Computed values

orthorhombic lanthanum bismuth selenide La3BiSe6 (space group Cmc21, #36) by r2SCAN -> optical dielectric constant 7.71, lowest zone-centre optical mode frequency 12 cm^-1, frequency of the highest optical mode at the Γ point (LO–TO splitting included) 208 cm^-1, mean wavenumber of the polar vibrational modes 103 cm^-1
rhombohedral scandium molybdenum oxide Sc6MoO12 (space group R-3, #148) by r2SCAN -> density 4.31 g/cm³, energy above the convex hull of competing phases 9 meV atom⁻¹, cohesive energy per atom 6.86 eV atom⁻¹
CuMnVO4 (space group Cmcm) by Meep, on r2SCAN+U with the gap of HSE06 -> ER of the wire-grid polarizer (WGP) at 365 nm 10.1 dB, wire-grid polarizer transmittance at 365 nm 78 %
monoclinic potassium tin sulfide K2Sn2S5 (space group C2/c, #15), (11-1)-oriented surface by r2SCAN+rVV10 -> surface energy σ 0.30 J/m2
orthorhombic neptunium nickel silicide Np2Ni3Si5 (space group Ibam, #72) by r2SCAN -> ratio of the second-largest to the largest principal plasma energy 0.87, integrated solar absorptance A_sol of an optically flat surface 47 %, visible light transmission (VLT) at 10 nm film thickness 25 %, localized surface plasmon resonance quality factor −ε1/ε2 at 633 nm 0.00, R at 633 nm 50 %, reflectance difference between polarizations at 633 nm 3 points
orthorhombic C2N2 (space group Pbca, #61) by HSE06 -> calculated energy band gap 6.23 eV
cubic perovskite BaSnO3, (100)-oriented surface by r2SCAN+rVV10 -> surface energy σ 1.42 J/m2
orthorhombic titanium tin oxide Ti7Sn3O20 (space group Cmmm, #65) by r2SCAN -> density 5.13 g/cm³, energy above the convex hull of competing phases 37 meV atom⁻¹, cohesive energy per atom 6.14 eV atom⁻¹
tetragonal Th-Ag-Sn compound ThAgSn2 (space group I4/mmm, #139) by r2SCAN+rVV10 -> formation enthalpy -0.46 eV atom⁻¹
β-Na2S2 by HSE06 -> calculated energy band gap 2.35 eV
palmierite-type Ba3Nb2O8, compare: mixture by PBEsol -> PBEsol equilibrium volume 16.98 Å3/atom, E_form at the PBEsol level -2.955 eV atom⁻¹ [measured: volume 17.29 Å³/atom (diffraction)]
K2HgSnSe4 (space group I-42m) by r2SCAN -> total magnetic moment per atom 0.00 μB per atom
tetragonal rubidium lithium cadmium selenide RbLiCdSe2 (space group I-4m2, #119) by r2SCAN -> bulk modulus B 24 GPa
rhombohedral LiSbTe2 (space group R-3m, #166) by r2SCAN+rVV10 with the gap of HSE06, with independent particles -> optical constant k of the film at 193 nm 1.22, index of refraction of the film at 193 nm 0.86
triclinic As2OSe2 (space group P-1, #2) by r2SCAN+rVV10 -> average volume per atom 21.9 Å3/atom
orthorhombic scandium iridium telluride Sc4IrTe (space group Pnma, #62) by r2SCAN+rVV10 -> average volume per atom 21.5 Å3/atom